Compound & Symmetry & System & Functional & Remark & Result & observed \\
\hline
B-doped layered hexagonal Ga0.75Sc0.25N (8.33% of cation sites, layers held flat) & - & stress-free, one quasi-random Ga32Sc12B4N48 cell & LDA & not checked against measurements & a-axis lattice parameter 3.308 angstrom; c 4.668 angstrom & - \\
cubic rocksalt (B1) GaN with 8.33% yttrium substitution on the cation sublattice & - & stress-free, one quasi-random Ga44Y4N48 cell & PBEsol & not checked against measurements & a-axis lattice parameter 4.289 angstrom & - \\
Li/Ga co-doped rocksalt ZnO with 8.33% Li and 8.33% Ga on the cation sites & - & stress-free, one quasi-random Zn40Li4Ga4O48 cell & r²SCAN+rVV10 & not checked against measurements & a-axis lattice parameter 4.235 angstrom & - \\
In-doped wurtzite AlN with In on 33.3% of cation sites & - & (0001) film at -1% biaxial strain, one quasi-random Al32In16N48 cell & r2SCAN & not checked against measurements & a-axis lattice parameter 3.215 angstrom; c 5.266 angstrom & - \\
CaNiN & P42/mmc & - & r2SCAN & - & a-axis length 3.528 angstrom; lattice constant c 7.035 angstrom & a = 3.581, c = 7.01 Å (diffraction) \\
wurtzite GaN with Mg on 12.5% of the cation sites and Si on 12.5% of the cation sites & - & stress-free, one quasi-random Ga36Mg6Si6N48 cell & r²SCAN+rVV10 & not checked against measurements & a-axis lattice parameter 3.168 angstrom; c 5.141 angstrom & - \\
polar Pca2₁ Hf0.5Zr0.5O2 containing Sc on 12.5% of cation sites together with compensating O-site vacancies on 3.12% of O sites & - & (111) film at 0% biaxial strain, one quasi-random Hf14Zr14Sc4O62 cell & PBEsol & not checked against measurements & a-axis lattice parameter 5.206 angstrom; b 5.041 angstrom; c 5.083 angstrom & - \\
wurtzite AlN with Zn on 12.5% of the cation sites and Ti on 12.5% of the cation sites & - & stress-free, one quasi-random Al36Zn6Ti6N48 cell & r2SCAN & not checked against measurements & a-axis lattice parameter 3.157 angstrom; c 5.012 angstrom & - \\
wurtzite AlN with Li on 12.5% of the cation sites and Ta on 12.5% of the cation sites & - & stress-free, one quasi-random Al36Li6Ta6N48 cell & LDA & not checked against measurements & a-axis lattice parameter 3.190 angstrom; c 4.800 angstrom & - \\
zinc blende AlN doped with 4.17% Cr on the cation sites & - & stress-free, one quasi-random Al46Cr2N48 cell & r²SCAN+rVV10 & not checked against measurements & a-axis lattice parameter 4.373 angstrom & - \\
wurtzite AlN co-doped with 12.5% Mg and 12.5% Hf on the cation sublattice, with the dopants restricted to every other basal plane & - & stress-free, Al36Mg6Hf6N48 cell & PBEsol & not checked against measurements & a-axis lattice parameter 3.202 angstrom; c 5.062 angstrom & - \\
wurtzite-type AlN with magnesium substituted on 12.5% and zirconium on 12.5% of the cation sites & - & stress-free, one quasi-random Al36Mg6Zr6N48 cell & PBEsol & not checked against measurements & a-axis lattice parameter 3.223 angstrom; c 4.999 angstrom & - \\
ordered PtCd0.5Zn0.5 & P4/mmm, no. 123 & - & r2SCAN & - & a-axis length 2.925 angstrom; lattice constant c 7.269 angstrom & a = 2.9, c = 7.24 Å (diffraction) \\
perovskite SrTiO3 with 1 Al for Ti and 1 Nb for Ti in 8 formula units & - & lowest arrangement found, stress-free, space group Pm, pseudocubic axes a ≤ b ≤ c & LDA & not checked against measurements & cell length a 3.843 angstrom; lattice constant b 3.843 angstrom; lattice constant c 3.874 angstrom; cell volume per formula unit 57.22 Å3; mean interoctahedral B–X–B bond angle 171.6 degrees & - \\
Si-doped CaTiO3 perovskite (1 Si replacing Ti per 8 f.u.) & - & stress-free, space group P-1, pseudocubic axes a ≤ b ≤ c & r²SCAN+rVV10 & not checked against measurements & cell length a 3.777 angstrom; lattice constant b 3.782 angstrom; lattice constant c 3.785 angstrom; cell volume per formula unit 54.05 Å3; mean interoctahedral B–X–B bond angle 156.2 degrees; max. cell-angle deviation from 90° 0.6 degrees & - \\
a (001) superlattice of anatase TiO2 and SiO2 & - & 2 and 2 cation planes in turn, stress-free, space group P21/m, the ideal anatase cell's axes a ≤ b & PBEsol & not checked against measurements & cell length a 3.535 angstrom; lattice constant b 3.597 angstrom; lattice constant c 9.344 angstrom; cell volume per formula unit 29.62 Å3; max. cell-angle deviation from 90° 4.2 degrees & - \\
TiO2 anatase & - & (100) film at +2% biaxial strain, space group Imma, the ideal anatase cell's axes & LDA & not checked against measurements & cell length a 3.681 angstrom; lattice constant b 3.817 angstrom; lattice constant c 9.650 angstrom; cell volume per formula unit 33.90 Å3 & - \\
LiCu2Si & Fm-3m, no. 225 & - & r2SCAN & - & a-axis length 5.700 angstrom & a = 5.776 Å (diffraction) \\
sphalerite-type AlN with Ca and Ti occupying 8.33% and 8.33% of the cation sublattice, respectively & - & stress-free, one quasi-random Al40Ca4Ti4N48 cell & r²SCAN+rVV10 & not checked against measurements & a-axis lattice parameter 4.452 angstrom & - \\
Y-doped wurtzite Al0.83Sc0.17N with Y on 2.08% of cation sites & - & stress-free, one quasi-random Al39Sc8YN48 cell & r²SCAN+rVV10 & not checked against measurements & a-axis lattice parameter 3.192 angstrom; c 5.022 angstrom & - \\
layered hexagonal AlN with buckling suppressed by constraint & - & clamped to the wurtzite phase's (0001) plane at -1% biaxial strain & r2SCAN & not checked against measurements & a-axis lattice parameter 3.076 angstrom; c 4.462 angstrom & - \\
Mg-Ta co-doped h-BN-like AlN (25% Mg, 12.5% Ta of cation sites), constrained to be planar & - & clamped to the wurtzite phase's (0001) plane at -2% biaxial strain, one quasi-random Al30Mg12Ta6N48 cell & PBEsol & not checked against measurements & a-axis lattice parameter 3.162 angstrom; c 4.567 angstrom & - \\
Ga-doped layered hexagonal AlN (83.3% of cation sites, layers held flat) & - & stress-free, one quasi-random Ga40Al8N48 cell & r²SCAN+rVV10 & - & a-axis lattice parameter 3.298 angstrom; c 4.616 angstrom & - \\
B-doped layered hexagonal AlN (25% of cation sites, layers held flat) & - & stress-free, one quasi-random Al36B12N48 cell & PBEsol & not checked against measurements & a-axis lattice parameter 3.070 angstrom; c 4.551 angstrom & - \\